B31 NiSi; HSE06; average DOS within approximately ±0.4 eV of the Fermi level 0.204 states/eV per atom; G_Hill 53.16 GPa; Young's modulus (Voigt–Reuss–Hill average) 144.2 GPa; isotropic Poisson ratio (VRH) 0.356; polycrystalline longitudinal sound velocity 6.243 km s⁻¹; transverse sound velocity v_t of the polycrystalline aggregate 2.951 km s⁻¹ [measured: NiSi (Pnma): Young's modulus 132 GPa (average in polycrystalline thin film)]
TlSe-type TlInTe2 [I4/mcm]; PBEsol; cell length a 8.377 angstrom; c 7.110 angstrom; crystallographic density D_x 7.647 g/cc; mean nearest-neighbour distance 3.001 angstrom; shortest interatomic distance d_min 2.821 angstrom [measured: a = 8.48, c = 7.189 Å (tetragonal TlSe-type (B37), powder, X-ray diffraction)]
Hf4TaSe5Te5 [P3m1], Bi substituting for Hf (site 4 of 4), 1 in 12; r²SCAN+D3(BJ); cell length a 3.832 angstrom; c 32.65 angstrom; average distance from the dopant site to its 6 nearest neighbors 2.975 angstrom; change in cell volume per atom 1.474 %
Sc3Ru3Ge2Si [P-62m]; HSEsol; average DOS within approximately ±0.4 eV of the Fermi level 0.174 states/eV per atom
Mg3HgZn4Te8 [P3m1], neutral Zn monovacancy (site 1 of 4), 48-atom cell, from the pure elements; SevenNet-0 (machine-learned potential); formation energy E_f 1.75 eV
Hf4Zr3N8 [C2/m], neutral interstitial B atom, 30-atom cell, from the pure elements; GAM (remark: doubtful: it includes the strain energy of another functional's geometry); formation energy E_f 2.20 eV
Cs2BaI4(001) [C2/m], 9.3 Å film; HSE06; electron affinity (EA) 1.71 eV
Zr10Mo10B2C13 [P1], middle pair; LDA; average DOS within approximately ±0.4 eV of the Fermi level 0.455 states/eV per atom
Ca2Ru3CoGe4 [P-4m2]; r2SCAN; average DOS within approximately ±0.4 eV of the Fermi level 0.534 states/eV per atom
Co3NiSe8 [C2/m]; PET-OMat-S (machine-learned potential) (remark: doubtful: it includes the strain energy of another functional's geometry); ΔE_f -0.28 eV per atom
Mg2NF [I41/amd], (001) surface, 10.0 Å film; PBEsol; electron affinity (EA) 2.34 eV
CsClF2 [Pnnm], neutral F monovacancy, 32-atom cell; r2SCAN; net μ_spin per cell 1 μ_B; largest on-site spin moment 0.460 μ_B